Simulation summary

crystal, space group, case, measured, theory, remark, result
tetragonal lead titanate, P4mm, +1.5% axial strain in the [110] direction, -, r2SCANh, -, calculated minimum direct band gap 3.144 eV
KAlF4, I-4m2, -, -, DFT (LDA), -, calculated E_gap 6.3 eV
ordered MoS₀.₅Se₁.₅, P3m1, +3.6% axial strain in the [0001] direction, -, DFT (LDA), -, electron effective mass m* 0.70 m₀
indium phosphide (InP), -, +1% axial strain in the [111] direction, "unstrained InP (F-43m): density 4.787 g/cm³ (300 K); unstrained InP (zincblende, F-43m): a = 5.869 Å (table headed low temperature)", DFT-PBEsol, -, lattice constant a 5.890 Å; density 4.740 g/cc; avg. NN distance rNN 2.548 Å; minimum distance from P to its nearest neighbors 2.548 Å; longest P bond length in the first coordination shell 2.557 Å; strain averaged over the two transverse directions -0.226 %
Hf₃Se₅Te, -, "two-dimensional crystal, uniaxially strained by -1.6% along a shortest lattice vector", -, HSE06@PBE, -, IP 5.6 eV
soda niter (sodium nitrate), -, -, "NaNO3 (R-3c): highest zone-centre phonon 1384 cm⁻¹ (powder, film, micro-Raman)", DFT (LDA), without LO-TO splitting, highest-frequency Γ mode without LO–TO splitting 1437 cm^-1
ZrWC, P4₂/mcm, -, -, DFT-PBEsol, -, DOS within ~0.4 eV of EF 0.468 states/eV per atom; relative energy vs. Ima2 ordering 18.77 meV/atom
Na₄MoWO₈, F-43m, -, -, optB88-vdW, -, calculated minimum direct band gap 4.520 eV
BaCdC₂O₆, R-3m, -, -, PBEsol+D3(BJ), -, atomic volume 13 Å^3/atom
ordered Cd₀.₂₅Zn₀.₇₅Te, P-4m2, -, -, DFT-PBEsol, -, lattice constant a 4.358 Å; unit-cell parameter c 12.40 Å; density 5.775 g/cc; avg. NN distance rNN 2.655 Å
Hg3SSeTe, P3m1, -, -, DFT (LDA), -, formation enthalpy -0.2 eV atom⁻¹
ordered NbSe₁.₅S₀.₅, -, "two-dimensional crystal, under an in-plane biaxial strain of +1.5%", -, DFT-r2SCAN, -, DOS within ~0.2 eV of EF 0.730 states/eV per atom
potassium hexachloroniobate(V) (KNbCl₆), F-43m, +1.6% (001) biaxial strain, -, SevenNet-l3i5+D3(BJ) (machine-learned potential), -, E_strained − E_unstrained 0.498 meV/atom; average in-plane stress (σxx + σyy)/2 (tensile > 0) 0.155 GPa
Mn₃AgO₆, Cc, -, -, PBE+U, -, largest atomic spin magnetic moment 3.880 Bohr magnetons
AlB₂N₃, Cmc2₁, -, -, DFT-PBEsol, -, lattice constant a 2.715 Å; b-axis lattice constant 14.66 Å; unit-cell parameter c 4.339 Å; density 3.485 g/cc; avg. NN distance rNN 1.609 Å
ZrSnSe₄, P-4m2, -, -, PET-OMat-S (machine-learned potential), -, atomic volume 26 Å^3/atom